Computed values

GGA-PBEsol run on AlSb (Pa-3) finished: V/N = 26.6 A^3/atom; vs experiment: AlSb (F-43m): volume 28.86 Å³/atom (diffraction)
GGA-PBEsol run on ZrSnS₄ (Imma) finished: ΔHf = -1.09 eV/atom
MACE-MPA-0 (machine-learned potential) run on MoAl₂B₂ (Imm2) finished: ΔHf = 0.01 eV/atom
HSE run on BiRuLa₂O₆ (R3) finished: maximum site-projected spin moment = 0.830 μB
GW (G0W0@PBE) run on rock-salt lithium chloride (Fm3̄m), (110) biaxial strain, ε = +1% finished: calculated minimum direct energy gap = 9.114 eV; vs experiment: unstrained LiCl (Fm-3m): optical gap 8.6 eV (lowest absorption peak)
Tersoff (force field) run on ordered Ge₀.₆₂₅Si₀.₃₇₅ (Cm), uniaxially strained by +4.5% along [100] finished: V/N = 22.2 A^3/atom
GGA-PBE run on lanthanum oxytelluride (La₂O₂Te) (I4/mmm), (001) biaxial strain, ε = +2% finished: strain energy Es = 8.127 meV per atom, average in-plane stress (tensile positive) = 2.895 GPa
r²SCAN run on rhodochrosite (manganous carbonate), (101̄0) biaxial strain, ε = -1.5% finished: unit-cell parameter c = 15.28 Å, crystallographic density Dx = 3.805 g/cm^3, average nearest-neighbour interatomic distance = 1.463 Å, minimum first-shell coordination distance d_min of C = 1.290 Å, distance from C to its farthest first-shell neighbor = 1.291 Å, strain perpendicular to the (101̄0) plane = 1.281 %; vs experiment: unstrained MnCO3 (rhodochrosite, R-3c): c = 15.689 Å (hexagonal setting, powder XRD), density 3.7 g/cm³ (at STP)
GGA-PBE run on ordered PbSnS₁.₂Te₀.₈ (Cm), (100) biaxial strain, ε∥ = +2.4%, ε⊥ = 0 finished: strain energy Es = 8.601 meV per atom, average in-plane stress (tensile positive) = 1.739 GPa
MACE-MPA-0 (machine-learned potential) run on TiLi₂Al (Fm3̄m) finished: V/N = 14.6 A^3/atom
GGA-PBEsol run on Hf₃SiO₈ (P4̄m2) finished: V/N = 10.4 A^3/atom
GGA-PBEsol run on Ti4AlN3 (P63/mmc), -3% uniaxial strain along [0001] finished: average strain perpendicular to the loading direction = 0.669 %
rev-vdW-DF2 run on ordered SnS₀.₁₂₅Se₀.₆₂₅Te₀.₂₅ (Pm) finished: hole eff. mass (directional harmonic avg.) = 0.272 m_0
DFT-LDA run on cadmium metasilicate (CdSiO₃) (Cm) (remark: doubtful: it includes the strain energy of another functional's geometry) finished: ΔHf = -2.14 eV/atom; vs experiment: CdSiO3 (phase not stated): formation enthalpy -283.9 kcal/mol (298 K)
PET-OMat-S (machine-learned potential) run on Ni4AgCuSn2 (R-3m) finished: ΔHf = -0.09 eV/atom
DFT-LDA run on GaAl3N4 (Pm), Pm order with 33% unlike pairs (remark: doubtful: it includes the strain energy of another functional's geometry) finished: total energy with respect to the Pmc21 configuration with 42% unlike-atom pairs = 1.645 meV per atom